Q: What does HSE06 give for CaScAlSiO6 (space group C2, monoclinic)?
A: The computed least direct gap is 6.75 eV and the computed band gap with spin-orbit coupling is 6.70 eV.

Task: estimate the r²SCAN result for gallium orthoarsenate (GaAsO4) (space group I-4, tetragonal).
Answer: computed least direct gap 4.76 eV

Q: What does HSE06 give for Ge2B2O5 (space group P1, triclinic)?
A: The computed least direct gap is 4.41 eV and the computed band gap with spin-orbit coupling is 4.35 eV.

Q: What does HSE06 give for ErPaV2O8 (space group I-4, tetragonal) (remark: 4f levels left out)?
A: The computed least direct gap is 2.35 eV and the computed band gap with spin-orbit coupling is 2.22 eV.

Q: What does HSE06 give for ZnNiScO4 (space group C2/c, monoclinic)?
A: The computed least direct gap is 2.21 eV.

Q: What does HSE06 give for Ca2MoO4 (space group Pbca, orthorhombic)?
A: The computed least direct gap is 1.82 eV.

Q: What does HSE06 give for C18H13ClN2O (space group P-1, triclinic)?
A: The computed least direct gap is 2.14 eV and the computed band gap with spin-orbit coupling is 2.14 eV.

Q: What does HSE06 give for TmN (space group Fm-3m) (remark: 4f levels left out)?
A: The computed least direct gap is 1.56 eV.

Task: estimate the HSE06 result for C14H9CuNO5 (space group P2_1, monoclinic).
Answer: computed least direct gap 3.86 eV

Q: What does r²SCAN give for PbAcO2F (space group P2_1/m, monoclinic)?
A: The computed least direct gap is 3.09 eV and the computed band gap with spin-orbit coupling is 2.91 eV.

Task: estimate the HSE06 result for C19H30I2N5Rh (space group P1, triclinic).
Answer: computed least direct gap 4.38 eV, computed band gap with spin-orbit coupling 4.15 eV and computed least direct gap with spin-orbit coupling 4.15 eV

Q: What does HSE06 give for RbK2CmV2O8 (space group P-3m1, trigonal)?
A: The computed least direct gap is 4.73 eV and the computed band gap with spin-orbit coupling is 4.03 eV.

Task: estimate the r²SCAN+rVV10 result for BaP4Te2 (space group Pnma, orthorhombic).
Answer: computed least direct gap 1.45 eV and computed band gap with spin-orbit coupling 1.26 eV

Q: What does HSE06 give for orthorhombic copper metagermanate?
A: The computed least direct gap is 3.87 eV.
Experiment gives CuGeO3 (dehydrated dioptase type, R-3) a band gap of 3.47 eV (powder, 300 K, UV-VIS reflectance).

Task: estimate the r²SCAN+rVV10 result for Ba4BiSbAt2 (space group P2/m, monoclinic).
Answer: computed least direct gap 1.14 eV, computed band gap with spin-orbit coupling 0.75 eV and computed least direct gap with spin-orbit coupling 0.75 eV

Q: What does HSE06 give for Na2U2HfTe6 (space group C2/m, monoclinic)?
A: The computed least direct gap is 0.72 eV.

Task: estimate the HSE06 result for CsCO2N4 (space group P-1, triclinic).
Answer: computed least direct gap 2.69 eV and computed band gap with spin-orbit coupling 2.67 eV

Q: What does HSE06 give for InVCl2F (space group P4/mmm, tetragonal)?
A: The computed least direct gap is 2.25 eV.

Task: estimate the HSE06 result for AcSnF7 (space group P2_1, monoclinic).
Answer: computed least direct gap 7.57 eV, computed band gap with spin-orbit coupling 7.46 eV and computed least direct gap with spin-orbit coupling 7.53 eV

Q: What does HSE06 give for titanium sesquisulfide (Ti2S3) (space group C2/c, monoclinic)?
A: The computed least direct gap is 0.80 eV.

Task: estimate the HSE06 result for CaLaCuTe2Se (space group Cmcm, orthorhombic).
Answer: computed least direct gap 1.60 eV, computed band gap with spin-orbit coupling 1.06 eV and computed least direct gap with spin-orbit coupling 1.46 eV

Task: estimate the HSE06 result for K2CaPu3O12 (space group C2/m).
Answer: computed least direct gap 2.64 eV

Task: estimate the HSE06 result for Ca2MgFeSi4O12 (space group C2, monoclinic).
Answer: computed least direct gap 3.85 eV

Q: What does HSE06 give for NaCrCl4 (space group C2/c)?
A: The computed least direct gap is 3.75 eV.